First-principles data

With PET-OMAD-S (machine-learned potential), we obtain for BaNb<sub>5</sub>O<sub>8</sub> [#83] (+0.75% biaxial strain parallel to (001)) a volume of 12.9 Å3/atom. With DFT (LDA), we obtain for Fe<sub>3</sub>Pt<sub>4</sub>Ga [#47] a lowest zone-center optical phonon frequency (negative if imaginary) of 46.16 1/cm. Calculations on CdGa<sub>4</sub>P<sub>4</sub>Se [#160] with DFT-r2SCAN yield a mass per unit volume of 4.561 g cm⁻³, an average nearest-neighbor distance of 2.390 Å, a length of lattice vector a of 3.904 Å, a length of lattice vector c of 49.16 Å and a mean distance between the phosphorus site and the 4 closest atoms of 2.384 Å. Calculations on Rb<sub>2</sub>MgIBr<sub>3</sub> [#71] with GW (G0W0 from HSE06) yield a calculated minimum direct band gap of 6.283 eV. With DFT-r2SCAN, we obtain for Sn<sub>3</sub>Zn<sub>2</sub>Te<sub>5</sub> [#166] (at 6 gigapascals) a length of lattice vector a of 4.162 Å, a length of lattice vector c of 51.68 Å, a mass per unit volume of 7.229 g cm⁻³, an average nearest-neighbor distance of 2.939 Å, a minimum first-shell distance around Te of 2.837 Å and a maximum distance from Te to its first-shell neighbors of 3.044 Å. Calculations on CuAl2O4 [Fd-3m] (at 9 GPa) with OFR2 yield a net spin moment of 0.14 μB/atom. Calculations on Ag<sub>2</sub>ZnAl<sub>2</sub>S<sub>5</sub> [#8] with DFT-r2SCAN yield a mass per unit volume of 3.952 g cm⁻³, an average nearest-neighbor distance of 2.306 Å, a length of lattice vector a of 20.01 Å, a lattice constant b of 3.760 Å, a length of lattice vector c of 5.777 Å and a β (conventional cell) of 106.7 degrees. Calculations on MnP-type MoAs (-1% biaxial strain parallel to (001)) with DFT-r2SCAN yield a density of states within about 0.2 eV of the Fermi energy of 0.526 states/eV per atom, an energy relative to the unstrained structure of 2.436 meV atom⁻¹ and a mean in-plane stress σ<sub>∥</sub> (positive = tensile) of -2.576 GPa. Calculations on Ag<sub>3</sub>Sn [#44] with r2SCAN-L yield a density of states within about 0.2 eV of the Fermi energy of 0.289 states/eV per atom, a Fermi velocity averaged over the Fermi surface of 10.04 10⁵ m/s and a ΔE (vs. Pmmn phase) of 40.90 meV atom⁻¹. Calculations on Pb2MgMoO6 [C2/m] with MS-PBEl (remark: doubtful: it includes the strain energy of another functional's geometry) yield a heat of formation of -1.69 eV atom⁻¹. Calculations on LuBiO<sub>4</sub> [#141] with MS-PBEl yield an electron effective mass of 0.19 m_0. With PET-OMAD-S (machine-learned potential), we obtain for NbPdSi [Pnma] (+2% biaxial strain in the (001) plane) a volume of 15.1 Å3/atom. Calculations on RuZrNbN2 [R3m] with TM yield a density of states within about 0.2 eV of the Fermi energy of 0.550 states/eV per atom. Calculations on KLaSn<sub>2</sub>O<sub>6</sub> [#123] (uniaxial strain ε = +1.2% along [100]) with DFT-PBEsol (remark: doubtful) yield a m<sub>h</sub>* (harmonic average over directions) of 1.963 m_0. Calculations on Pd<sub>3</sub>Au<sub>2</sub>In<sub>2</sub> [#12] with DFT-PBEsol yield a density of states within about 0.2 eV of the Fermi energy of 0.309 states/eV per atom. Calculations on C<sub>8</sub>H<sub>10</sub>FNO [#2] with DFT (LDA) yield an electron effective mass of 3.44 m_0. Calculations on brownmillerite Ba<sub>2</sub>In<sub>2</sub>O<sub>5</sub> (uniaxial strain ε = -1% along [010]) with DFT-HSE06 yield a calculated minimum direct band gap of 2.179 eV. Experiment gives Ba2In2O5 (Ima2) an optical gap of 2.94 eV (at an unstated temperature, by diffuse reflectance spectroscopy, on a polycrystal). Calculations on BaGdO6I [P312] with PBEsol+SOC yield a largest local magnetic moment (spin contribution) of 6.724 Bohr magnetons and a largest magnitude of the atomic orbital moment μ<sub>L</sub> of 0.019 Bohr magnetons. With r2SCAN+D3(BJ), we obtain for C<sub>52</sub>H<sub>46</sub>Se<sub>4</sub> [#2] (remark: doubtful) an electron effective mass of 8.03 m_0. Calculations on AuCu5 [Pmmn] (-0.75% uniaxial strain along [001]) with EAM (force field) yield a volume of 12.5 Å3/atom. Calculations on TaCr3S8 [R-3m] (spins parallel) with PBEsol+SOC yield a density of states within about 0.4 eV of the Fermi energy of 0.528 states/eV per atom, a largest local magnetic moment (spin contribution) of 2.350 Bohr magnetons and a largest magnitude of the atomic orbital moment μ<sub>L</sub> of 0.026 Bohr magnetons. With PBEsol+DMFT, we obtain for Co<sub>4</sub>AgIr [#123] a largest screened d-shell local moment in the paramagnetic phase of 1.348 Bohr magnetons, a largest instantaneous d-shell magnetic moment of 1.787 Bohr magnetons and a mass enhancement factor of 3.463. Calculations on CoPd5 [P-6m2] (+0.8% biaxial strain in the (0001) plane) with MVS yield a net spin moment of 0.65 μB/atom. With r2SCAN+rVV10, we obtain for Pb2SeBr2 [R-3m] (-3.6% uniaxial strain along [1-100], other dimensions held) an average nearest-neighbor distance of 3.013 Å, a minimum first-shell distance around Se of 3.039 Å and a maximum distance from Se to its first-shell neighbors of 3.073 Å. With r2SCAN+rVV10, we obtain for InAl3STe5 [Cm] (on the lattice of InSb3STe5) a ν<sub>H</sub> of 0.209. With DFT-r2SCAN, we obtain for Li<sub>2</sub>SiTeO<sub>6</sub> [#146] a heat of formation of -2.05 eV atom⁻¹. Calculations on Sc<sub>2</sub>OS<sub>2</sub> [#129] with rVV10 yield a bulk elastic modulus of 89 GPa. Calculations on Ca2NbO3 [C2/m] with DFT-PBEsol (remark: doubtful: it relaxed to a cell whose proportions differ from the given one's by over 8%) yield a volume of 12.1 Å3/atom. With r2SCAN+rVV10, we obtain for Hf<sub>2</sub>VS<sub>2</sub>Se<sub>4</sub> [#164] (+1.6% [0001] uniaxial strain, lateral dimensions fixed) a net spin moment of 0.12 μB/atom. Calculations on Al4B2N2As3P [P1] (at 5 GPa) with evGW0@r2SCAN yield a calculated minimum direct band gap of 1.006 eV and a median of the energy distribution of optical transitions of 6.078 eV. Calculations on ordered Zr<sub>0.5</sub>Ti<sub>1.5</sub>Ge [#42] (uniaxial strain ε = +0.8% along [100]) with DFT-r2SCAN yield a maximum distance from Ge to its first-shell neighbors of 2.763 Å and an avg. transverse strain ε<sub>T</sub> of -0.192 %. Calculations on ordered Cd<sub>0.5</sub>Hg<sub>0.5</sub>SiP<sub>2</sub> [#82] with PET-OMat-S (machine-learned potential) yield a stiffness matrix element C44 of 54.63 GPa, a ν<sub>H</sub> of 0.276, a polycrystalline longitudinal sound velocity of 5.200 km s⁻¹, a transverse elastic wave velocity in the polycrystal of 2.893 km s⁻¹ and an elastic-constant Debye temperature T<sub>D</sub> of 343.9 K.